Simulation summary

NaCl-type YS by DFT-PBE → density of states within about 0.2 eV of the Fermi energy 0.460 states/eV per atom, Fermi-surface average of v_F 8.634 10⁵ m/s, G_VRH 44.68 GPa, VRH Young's modulus 115.8 GPa, C11 231.9 GPa, C12 26.29 GPa [expt.: shear modulus 48.88 GPa (NaCl type, polycrystal), Young's modulus 125.5 GPa (single crystal, isotropic average of ultrasonic single-crystal elastic constants), C11 250 GPa, C12 20 GPa]
KScTe2 (space group R-3m, rhombohedral) by DFT-PBEsol → mass density 4.486 g/cm^3, mean NN distance 3.058 Å, cell parameter a 4.238 Å, c lattice constant 24.22 Å, average of the 6 shortest interatomic distances from the Sc site 2.929 Å
HfZrC2 (space group R-3m) by DFT-PBEsol → product of resistivity and electron mean free path along the c direction 30.12 10⁻¹⁶ Ω m²
fluorite-type AuIn2, under 1 GPa pressure by DFT-PBEsol → mean atomic volume 22.8 Å³/atom [expt.: AuIn2 (Fm-3m) at ambient pressure: volume 22.91 Å³/atom (diffraction)]
GaSb-I by PBE+SOC → mean atomic volume 30.0 Å³/atom
Sc2Si (space group P63/mmc, hexagonal) by DFT-PBEsol → mass density 3.542 g/cm^3, mean NN distance 2.774 Å, cell parameter a 4.679 Å, c lattice constant 5.835 Å, average of the 11 shortest interatomic distances from the Si site 2.942 Å
RhAl3 (space group Pm-3m) by DFT (r2SCAN) (remark: doubtful) → Fermi-surface average of v_F 6.079 10⁵ m/s
rock-salt RbCl, under 1 GPa pressure by DFT-PBE → mean atomic volume 35.4 Å³/atom [expt.: RbCl (Fm-3m) at ambient pressure: volume 35.60 Å³/atom (diffraction)]